With HSE06, we obtain for Ga2CaSe2Te2 in Cccm a calculated smallest direct gap of 1.941 eV.

Calculations on Mg2ZnN2 in C2/m with HSE06 yield a calculated smallest direct gap of 1.719 eV.

With HSE06, we obtain for ordered In0.5Al0.5Sb0.25As0.75 in P-4m2 (-0.75% [001] uniaxial strain) a calculated smallest direct gap of 1.063 eV, an energy relative to the unstrained cell of 0.271 meV/atom and a uniaxial stress, positive in tension of -0.428 GPa.

With HSE06, we obtain for AuPO4 in C2/c a calculated smallest direct gap of 3.525 eV.

Calculations on CsCaP in P4/nmm (+1% biaxial strain in the (001) plane) with SCAN0 yield a calculated smallest direct gap of 3.425 eV.

Calculations on CdBeSeTe in Pmm2 (+0.5% (100) biaxial strain) with PBEsol yield a calculated smallest direct gap of 0.918 eV.

With HSE06, we obtain for Ca3PIBr2 in P4/mmm a calculated smallest direct gap of 2.287 eV, a hole mass (harmonic mean over directions) of 0.419 m_e, a shear modulus (Hill average) of 23.75 GPa, a Young's modulus (Hill average) of 58.47 GPa, an elastic constant C11 of 79.94 GPa and an elastic constant C12 of 10.90 GPa.

With optB86b-vdW, we obtain for shcherbinaite (V2O5) ((100) plane strained biaxially by +3%, remaining dimensions unchanged) a calculated smallest direct gap of 2.192 eV. As measured, unstrained V2O5 (Pmmn) has a smallest direct gap of 2.3 eV (powder, diffuse reflectance).

Calculations on Be2Zn3SSe4 in R3m with PBEsol yield a calculated smallest direct gap of 1.891 eV.

Calculations on LiK2Sb in F-43m with GW (G₀W₀@HSE06) yield a calculated smallest direct gap of 2.135 eV.

Calculations on BaGeAs2O8 in C2/m (+1% biaxial strain in the (001) plane) with vdW-DF3-opt2 yield a calculated smallest direct gap of 3.104 eV.

With HSE06, we obtain for ZnO (+0.8% (11-20) biaxial strain) a calculated smallest direct gap of 2.292 eV. In experiments on unstrained ZnO (wurtzite, P63mc), the band gap is 3.37 eV.